Calculated properties

DFT (PBEsol) predicts that M'-type gadolinium orthotantalate (ε_biax = +4.5% in the (100) plane) has a unit cell dimension a of 4.987 Å, a b-axis lattice constant of 5.723 Å, a lattice constant c of 5.576 Å, a theoretical density of 8.458 g/cm³, a mean nearest-neighbor separation of 1.999 Å and a min. O–1NN distance of 1.882 Å. In experiments on GdTaO4 (P2/c), a = 5.17 Å (on the paper's own axes).